Simulation summary

At the TPSS level, FeCo$_{3}$ (Pmm2, #25) ((001) in-plane biaxial strain of +0.5%) shows a calculated bandgap energy of 0.00 eV. At the r2SCAN+rVV10 level, W$_{2}$GeSi$_{3}$ (Pm, #6) shows a calculated bandgap energy of 0.00 eV. At the PBE+U level, Mn$_{3}$SeO$_{6}$ (R-3, #148) shows a calculated bandgap energy of 0.00 eV. According to HSE06@PBE, a two-dimensional structure of PbO (uniaxial strain ε$_{yy}$ = +1.5%, y in-plane and ⊥ shortest lattice vector) has a calculated bandgap energy of 3.54 eV. At the PBE0@PBE level, HfZr$_{3}$O$_{8}$ (C2/m, #12) (uniaxial strain ε = -3% along [010]) shows a calculated bandgap energy of 6.29 eV. Measurements on In0.5Ga0.5N (alloy, wurtzite, P63mc) find a band gap of 1.75 eV (film, 295 K, optical absorption). According to GW (G0W0 from PBE), GaInN$_{2}$ (P3m1, #156) has a calculated bandgap energy of 0.93 eV. According to vdW-DF-cx, InSbTe$_{3}$ (C2/m, #12) has a calculated bandgap energy of 0.00 eV. According to PBE+D3(BJ), Hf$_{3}$S$_{4}$Se$_{2}$ (P-3m1, #164) (P-3m1-ordered, unlike-pair fraction 33%) has a calculated bandgap energy of 0.49 eV. At the vdW-DF level, CdInAlO$_{4}$ (Imma, #74) shows a calculated bandgap energy of 1.58 eV. At the rev-vdW-DF2 level, TiTaNbC$_{3}$ (P-3m1, #164) (P-3m1-ordered, unlike-pair fraction 0%) shows a calculated bandgap energy of 0.00 eV. At the PBE0@PBE level, Al$_{2}$GaP$_{2}$As (P3m1, #156) ((10-10) in-plane biaxial strain of +1.5%) shows a calculated bandgap energy of 2.39 eV. At the DFT (LDA) level, Cs$_{3}$As (Fm-3m, #225) shows a calculated bandgap energy of 0.73 eV. In the lab, unstrained TiSe2 (P-3m1) shows a band gap of 0.07 eV. According to rev-vdW-DF2, TiSe$_{2}$ (P-3m1, #164) (using the HfSe$_{2}$ cell parameters) has a calculated bandgap energy of 0.00 eV. At the SCAN level, Cd$_{2}$ZnS$_{3}$ (I-4m2, #119) (uniaxial strain ε = +3% along [100]) shows a calculated bandgap energy of 1.61 eV. According to DFT-r2SCAN, In$_{5}$P$_{4}$As (R3m, #160) (sheared by +6.75% between the [0001] and [1-100] axes) has a calculated bandgap energy of 0.61 eV. Measurements on Cs2SnGeI6 (alloy, R3m) find a band gap of 1.5 eV (film, optical absorption). According to DFT-PBE, Cs$_{2}$SnGeI$_{6}$ (P4/m, #83) has a calculated bandgap energy of 0.21 eV.